AlSi2P in I-42d / HSE06 / computed lowest direct bandgap: 1.21 eV
K2AlH5 in P4/mmm / HSE06 / computed lowest direct bandgap: 3.72 eV
KLi₂BO₃ in #62 / HSE06 / computed lowest direct bandgap: 5.97 eV
Ba₃SrN₂F₂ in #8 / HSE06 / computed lowest direct bandgap: 2.17 eV
cubic AgIn₅S₈ / r²SCAN / computed lowest direct bandgap: 0.51 eV
scheelite ZrGeO₄ / HSE06 / computed lowest direct bandgap: 5.98 eV / mass density: 6.07 g/cc / ΔE vs. competing phases: -15 meV atom⁻¹
Li₃FeIn₂O₆ in #70 / HSE06 / computed lowest direct bandgap: 3.77 eV / mass density: 5.42 g/cc / ΔE vs. competing phases: 28 meV atom⁻¹
Ag₂I₃Br in #2 / HSE06 / computed lowest direct bandgap: 1.74 eV
BiSc(BO₃)₂ in #148 / HSE06 / computed lowest direct bandgap: 5.31 eV
In2SiS3 in P-1 / HSE06 / computed lowest direct bandgap: 2.36 eV / mass density: 3.48 g/cc / ΔE vs. competing phases: 76 meV atom⁻¹
KCaCl₃ in #221 / HSE06 / computed lowest direct bandgap: 6.44 eV
zincblende AlSb / HSE06 / computed lowest direct bandgap: 2.31 eV [observed: smallest direct gap = 2.15 eV]
SrAl₂O₄ in #4 / HSE06 / computed lowest direct bandgap: 6.04 eV [observed: band gap = 6.5 eV]
Pb₄SnTeS₄ in #160 / HSE06+D3 / computed lowest direct bandgap: 0.50 eV / mass density: 7.61 g/cc / ΔE vs. competing phases: 30 meV atom⁻¹
CaV3O8 in C2/m / r2SCAN+U+rVV10 / computed lowest direct bandgap: 1.10 eV
Ge₂Se₃ in #14 / HSE06 / computed lowest direct bandgap: 1.31 eV / computed SOC-corrected band gap: 1.15 eV [observed: Ge2Se3 (amorphous): optical gap = 1.8 eV]
LaMg2H7 in P41212 / HSE06 / computed lowest direct bandgap: 3.75 eV
RbCuZrS₃ in #63 / r2SCANh / computed lowest direct bandgap: 1.46 eV / computed SOC-corrected band gap: 1.46 eV / mass density: 4.10 g/cc / ΔE vs. competing phases: -108 meV atom⁻¹ [observed: band gap = 1.44 eV (diffuse reflectance)]
LiCuIn2S4 in I-4 / HSE06 / computed lowest direct bandgap: 2.00 eV
RbLiS in P4/nmm / HSE06 / computed lowest direct bandgap: 4.03 eV
orthorhombic SrH₂ / HSE06 / computed lowest direct bandgap: 4.91 eV
Sr2CuTeO6 in I4/m / HSE06 / computed lowest direct bandgap: 3.70 eV / mass density: 6.12 g/cc / ΔE vs. competing phases: -3 meV atom⁻¹
Ag2CdSnSe3S in Cm / r2SCAN+rVV10 / computed lowest direct bandgap: 0.24 eV
HfZr₂N₄ in #62 / HSE06 / computed lowest direct bandgap: 2.02 eV / mass density: 8.12 g/cc / ΔE vs. competing phases: -4 meV atom⁻¹
In₂GeTe₄ in #82 / HSE06 / computed lowest direct bandgap: 1.68 eV / computed SOC-corrected band gap: 1.01 eV
Ag2AlBSe4 in I-4 / HSE06 / computed lowest direct bandgap: 2.40 eV
NaInSi2O6 in C2/c / HSE06 / computed lowest direct bandgap: 5.72 eV
PbTi3O7 in P21/m / HSE06 / computed lowest direct bandgap: 3.63 eV
Li₄SrAs₂ in #166 / HSE06 / computed lowest direct bandgap: 2.15 eV
Sr₃(BO₃)₂ in #167 / HSE06 / computed lowest direct bandgap: 6.32 eV
ZrVI₆ in #162 / HSE06 / computed lowest direct bandgap: 2.18 eV / computed SOC-corrected band gap: 2.12 eV
Rb₂TeSe₂ in #36 / HSE06 / computed lowest direct bandgap: 1.54 eV / computed SOC-corrected band gap: 1.41 eV